Computed values

formula & space group & system & theory & volume [Å³ per atom] & measured \\
\hline
Mg$_{6}$ZnO$_{7}$ & I4/mmm & (110) biaxial strain, ε = +1.6% & rigid-ion Morse (force field) & 9.7 & - \\
MnPtCoNi$_{5}$ & P4/mmm & - & DFT (PBEsol) & 11.3 & - \\
tetragonal tungsten trioxide & P4/ncc & (001) biaxial strain, ε = -2% & DFT (r2SCAN) & 13.1 & unstrained WO3 (P4/ncc): volume = 13.74 Å³/atom (diffraction) \\
Pt$_{7}$Ni & Fm-3m & (001) biaxial strain, ε = -1% & DFT (r2SCAN) & 14.7 & - \\
HfInSn & Cmcm & - & DFT (r2SCAN) & 22.2 & - \\
Mg$_{2}$Cd$_{2}$HgTe$_{5}$ & R3m & pressure: 4.5 GPa & DFT (r2SCAN) & 31.6 & - \\
CrGe$_{2}$ & I4/mmm & - & DFT (PBEsol) & 13.5 & - \\
ordered PbS$_{0.8}$Se$_{0.2}$ & R-3m & - & N12 & 26.6 & - \\
Li$_{2}$AcBS$_{4}$ & I-42m & - & DFT (PBEsol) & 18.4 & - \\
Cd$_{2}$Al$_{2}$Se$_{5}$ & P-3m1 & - & PBEsol+D3(BJ) & 23.1 & - \\
TiTaNb$_{2}$Mo$_{4}$ & R-3m & - & DFT (r2SCAN) & 16.4 & - \\
InGaPSb & P222$_{1}$ & - & hybrid DFT (HSE06) & 27.2 & - \\